DFT results

At the GW (G0W0 from r2SCAN) level, AlIn7Sb8 (F-43m) shows a calculated minimum direct energy gap of 0.555 eV. At the N12 level, CuTi3 (Pm-3n) shows a volume of 15.1 Å³/atom. As measured, CuTi3 (P4/mmm) has a volume of 15.53 Å³/atom (diffraction). At the DFT-HSE06 level, SnO (Pmn21) (+2.25% shear strain between [100] and [010]) shows a calculated band gap Eg of 2.08 eV. In experiments on unstrained SnO (P4/nmm), the band gap is 0.7 eV. According to PET-OMAD-S (machine-learned potential), MoTa3SiP3 (Amm2) has a volume of 15.3 Å³/atom.